Calculated properties

r²SCAN+rVV10 predicts that the (10-10) surface of Ca4IrO6 (R-3c) has an E<sub>surf</sub> of 1.35 J m-2.

HSE predicts that Sn<sub>5</sub>Ti<sub>3</sub>Zr<sub>2</sub>O<sub>15</sub> (Pmm2, #25) has a computed electronic band gap of 2.27 eV.

r²SCAN predicts that MnNb (Pm-3m, #221) has a mass density of 8.64 g/cm3, an E<sub>hull</sub> (compound itself excluded from the hull) of 62 meV/atom, a cohesive energy per atom of 4.81 eV/atom and a density of states at the Fermi level of 0.30 per eV per atom.

r²SCAN+rVV10 gives the (10-1) surface of Mn2VO5 (C2/c) an E<sub>surf</sub> of 0.96 J m-2.

r²SCAN predicts that Zr<sub>3</sub>InN<sub>2</sub> (P6<sub>3</sub>/mmc, #194) has a computed electronic band gap of 0.00 eV.

r²SCAN+rVV10 predicts that a H interstitial in Sc<sub>3</sub>Sb<sub>2</sub>Te (Immm, #71) has a binding energy for single-H insertion of -0.69 eV, a relaxation volume Ω<sub>rel</sub> of an interstitial hydrogen atom of 4.4 Å3 and a total magnetic moment of the cell with one extra H atom relative to the pristine cell of 0.00 μ_B.

GGA-PBEsol predicts that Ca7Ga3N2 (Cmmm) has a magnetic moment per atom of 0.00 μ_B/atom.

LDA gives InY<sub>3</sub>N<sub>2</sub> (P6<sub>3</sub>/mmc, #194) a shear modulus of 69 GPa and an elastic modulus (E) of 172 GPa.

r²SCAN+rVV10 predicts that Pb15AuTe24 (P1) has a mass density of 7.85 g/cm3, an E<sub>hull</sub> (compound itself excluded from the hull) of 90 meV/atom, a cohesive energy per atom of 3.04 eV/atom and a density of states at the Fermi level of 0.28 per eV per atom.

r²SCAN+rVV10 gives C<sub>4</sub>H<sub>6</sub>O<sub>2</sub>N<sub>4</sub> (Cmcm, #63) a volume of 8.5 Å³/atom. In experiments on it, the volume is 9.20 Å³/atom (299 K, diffraction).

r²SCAN predicts that CuGe2As3 (Cc) (remark: 28% if the elements aren't told apart) has a dominant facet family's share of the equilibrium crystal shape (ECS) area of 15 %.

r²SCAN+rVV10 predicts that Sc<sub>2</sub>CaTe<sub>4</sub> (P2/m, #10) has a volume of 31.2 Å³/atom.

r²SCAN+rVV10 gives AgZn2AlSe4 (I-42m) a bulk modulus K of 66 GPa.

DD-r²SCANH with spin-orbit coupling gives AgAsO<sub>3</sub> (R-3, #148) a computed electronic band gap of 3.01 eV.

G0W0 from HSE06 predicts that Ag2BeGeS4 (I-4, no. 82) (start: HSE06) has a lowest direct QP gap from one-shot GW starting from HSE06 of 3.07 eV and a difference between the lowest direct and fundamental band gaps (E<sub>dir</sub> − E<sub>g</sub>) from G₀W₀ on top of HSE06 of 0.00 eV.

the study of doping limits (r²SCAN+rVV10, against HSE06's band edges) predicts that BiGeTe3 (P-31m) has a VBM-referenced Fermi energy at the hole-doping limit of -0.33 eV.

evGW0 from r²SCAN gives orthorhombic magnesium silicon nitride (Pna2<sub>1</sub>, #33) a lowest direct quasiparticle bandgap at the evGW₀ level of 6.97 eV. Experiment gives MgSiN2 (Pna21) a smallest direct gap of 6.35 eV (film, optical transmittance).

BEEF-vdW, on RPBE's structures predicts that the (010) surface of Hf3Zn11 (Immm) has a BEEF-vdW hydrogen adsorption energy E<sub>ads</sub> of -0.57 eV, a BEEF-vdW nitrogen adsorption energy E<sub>ads</sub> of -1.68 eV and a BEEF-vdW adsorption energy difference (H minus N) of 1.11 eV.

r²SCAN predicts that Nb12Fe12GeSi23 (Pm) (no spin) has a mass density of 6.64 g/cm3, a cohesive energy per atom of 5.55 eV/atom and a density of states at the Fermi level of 0.559 per eV per atom.

evGW0 from r²SCAN gives TiHfBa<sub>2</sub>O<sub>6</sub> (P4mm, #99) a lowest direct quasiparticle bandgap at the evGW₀ level of 4.92 eV.

r²SCAN+rVV10 gives Al<sub>9</sub>Ni<sub>2</sub>Mg<sub>3</sub>(121) surface (Immm, #71) (ISPIN = 1) (remark: perhaps lowered by a distortion) an E<sub>surf</sub> of 1.09 J m-2.

r²SCAN predicts that Pd<sub>16</sub>CuSe<sub>31</sub> (P1, #1) has a shear modulus of 26 GPa and an elastic modulus (E) of 67 GPa.

r²SCAN predicts that Mn2Pt5Al (Cmmm) (elements: metals) has an energy cost of the most favourable interchange of two atoms of different species of 0.21 eV.

r²SCAN+rVV10 gives the (010) surface plane of K2Te2Zn (Ibam, no. 72) an electron affinity at the semilocal level of 1.75 eV and an ionisation potential from a semi-local functional of 4.05 eV.